First-principles data

r2SCAN run on Ba3F2In2O5 in #139 finished: K0 = 98 GPa
r2SCAN run on GaMg6Sn in #123 finished: K0 = 47 GPa
r²SCAN+U run on FeO7RuY2 in #74 finished: K0 = 190 GPa
r2SCAN run on Co2Ni2Pt in C2/m finished: K0 = 216 GPa
r²SCAN+U run on MgFeGe2O6 in C2/c finished: K0 = 132 GPa
r2SCAN run on AgK2O2Rb in #58 finished: K0 = 24 GPa
r2SCAN run on Mg5Rh6Ga in Immm finished: K0 = 139 GPa
r²SCAN+rVV10 run on As2GeTe3Y6 in #12 finished: K0 = 72 GPa
r2SCAN run on BaGaRhZn in #160 finished: K0 = 62 GPa
r2SCAN run on Mg3AgZn8 in R3m finished: K0 = 81 GPa
r²SCAN+rVV10 run on C10H14MnN4O8 in #2 finished: K0 = 20 GPa
r2SCAN run on GeIr2Zr in #63 finished: K0 = 222 GPa
r2SCAN run on Al8GaRh2 in #12 finished: K0 = 123 GPa
r2SCAN run on Ag2Hg2O12Te3 in #14 finished: K0 = 74 GPa
r²SCAN+U+rVV10 run on CoRe2O8·4H2O in #2 finished: K0 = 22 GPa
r2SCAN run on BaMg4Ga in Pmma finished: K0 = 30 GPa
r2SCAN run on CoIr3 in #123 finished: K0 = 320 GPa
r²SCAN+rVV10 run on ordered BaSe0.75S0.25 in #166 finished: K0 = 42 GPa
r2SCAN run on AlN2Ti4 in #63 finished: K0 = 185 GPa
r2SCAN run on AuMg4PdRh2 in #166 finished: K0 = 117 GPa
r2SCAN run on rock-salt indium(III) nitride in #225 finished: K0 = 186 GPa [measured: bulk modulus = 170 GPa]
r2SCAN run on Ba2InPd4Sn in #164 finished: K0 = 56 GPa
r2SCAN run on Al2Au3Zn2 in #12 finished: K0 = 115 GPa
r²SCAN+U run on GeMnO6Ti2 in #146 finished: K0 = 111 GPa